Computed values

[HSE06, on r²SCAN+rVV10's cells] K₅TlP₂S (Imm2, no. 44): pressure coefficient of the HSE06 band gap = 148.3 meV per GPa
[r2SCAN] Ba₂Fe₃O₆Te (Fmm2, no. 42): volumetric mass density = 4.39 g cm⁻³, formation energy ΔEcp relative to the most competing phases = 19 meV/atom, E_coh = 5.18 eV per atom
[r2SCAN] radium tungsten oxide (RaWO₄) (I4₁/a, no. 88): E_f = -2.8 eV per atom
[PBE] rubidium cobalt sulfide (Rb₂CoS₃) (C2/m, no. 12), compare: mixture: volume per atom (PBE) = 30.38 Å3/atom, formation energy (DFT-PBE) = -0.703 eV per atom, max. atomic moment μ_max (PBE) = 2.03 Bohr magnetons
[r²SCAN+rVV10] LiAuI₃Br (Pc, no. 7): V/N = 32 Å3/atom
[r²SCAN+rVV10] lead sulfide (PbS) (P6₃/mmc, no. 194): net spin moment = 0.0 μB/atom
[r2SCAN] FeMoO4 (I41/a): E_f = -1.8 eV per atom; vs measured: FeMoO4 (phase not stated): formation enthalpy = -1075 kJ/mol (298 K)
[PBE] erbium nickel boride (ErNiB₂) (Pnma, no. 62): volumetric mass density = 8.91 g cm⁻³, formation energy ΔEcp relative to the most competing phases = 89 meV/atom, total DOS at the Fermi energy = 0.53 per eV per atom
[BEEF-vdW] L12 LaPb₃ (Pm3̄m, no. 221): E_f = -0.4 eV per atom; vs measured: formation enthalpy = -229.3 kJ/mol (300 K, direct isoperibol calorimetry)
[HSE06] KBaSb (Pnma): computed smallest direct band-gap energy Eg,dir = 1.45 eV
[r²SCAN+rVV10] silver barium selenide (Ag₂Ba₂Se₃) (R3̄m, no. 166): V/N = 29 Å3/atom
[r²SCAN+rVV10] lead cadmium selenide (PbCdSe₂) (P3m1, no. 156), treated as non-magnetic: computed smallest direct band-gap energy Eg,dir = 1.41 eV
[r2SCAN] Pd₂OCl₂ (I4₁/amd, no. 141): volumetric mass density = 4.97 g cm⁻³, formation energy ΔEcp relative to the most competing phases = 26 meV/atom, E_coh = 3.34 eV per atom
[r2SCAN] Li-Y-Sn compound LiYSn (P6₃/mmc, no. 194): volumetric mass density = 5.10 g cm⁻³, formation energy ΔEcp relative to the most competing phases = 65 meV/atom, E_coh = 3.69 eV per atom, total DOS at the Fermi energy = 0.33 per eV per atom
[r2SCAN] Na2AuAs (Cmcm): modulus of elasticity in shear = 18 GPa, Young's modulus (Y) = 45 GPa
[r²SCAN+U] vanadium oxide (V₂O₃) (P1̄, no. 2): net spin moment = 0.0 μB/atom
[r²SCAN+rVV10] barium magnesium bismuth iodide (BaMgBiI) (P3̄m1, no. 164): computed Eg = 1.6 eV
[HSE06] Li₄I₂BrCl (I4̄, no. 82): computed Eg = 5.5 eV
[HSE06+D3] LiGaBr4 (P21/c): computed smallest direct band-gap energy Eg,dir = 4.73 eV, volumetric mass density = 4.04 g cm⁻³, formation energy ΔEcp relative to the most competing phases = -29 meV/atom
[r²SCAN+rVV10] LiAlCl4 (P21/c): E_f = -2.0 eV per atom
[PBE] NaMnF4 (P21/c): site magnetic moment (max.) = 3.16 Bohr magnetons, magnetization = 0.57 T, FM stabilisation energy against the most favourable competing order = 0.0 meV per magnetic atom; vs measured: ordered moment = 3.52 μB (for Mn, neutron diffraction)
[r²SCAN+rVV10] calcium scandium indium selenide (Ca₂ScInSe₄) (Cmmm, no. 65): V/N = 26 Å3/atom
[r²SCAN+U fit to orders, Monte Carlo] potassium iron oxide (K₂Fe₄O₇) (P3̄1m, no. 162): T_N from exchange constants fitted to spin-configuration energies = 738 K
[r2SCAN] lanthanum rhodium germanide (LaRh₆Ge₄) (P6̄m2, no. 187): net spin moment = 0.0 μB/atom
[r2SCAN] MgP₂N₄ (I4̄, no. 82): E_f = -0.9 eV per atom
[r²SCAN+U] radium iron oxide (Ra₃Fe₂O₇) (Ccce, no. 68): computed Eg = 0.7 eV
[r²SCAN+rVV10] TaO₂Cl₂ (P2/c, no. 13): net spin moment = 0.0 μB/atom
[r2SCAN] sodium calcium copper oxide (Na₂Ca₂Cu₅O₁₀) (C2/m, no. 12): V/N = 12 Å3/atom
[r2SCAN] BaIr2P2 (I4/mmm): volumetric mass density = 9.71 g cm⁻³, formation energy ΔEcp relative to the most competing phases = 29 meV/atom, total DOS at the Fermi energy = 0.50 per eV per atom
[PBE0] sodium thallium indium fluoride (NaTl₂InF₆) (Fm3̄m, no. 225): computed Eg = 6.3 eV
[PBE] cesium potassium tin oxide (CsKSn₂O₃) (R3̄m, no. 166): E_f = -1.4 eV per atom
[r2SCAN] AgAlB4S8 (C2): volumetric mass density = 3.22 g cm⁻³, E_coh = 4.42 eV per atom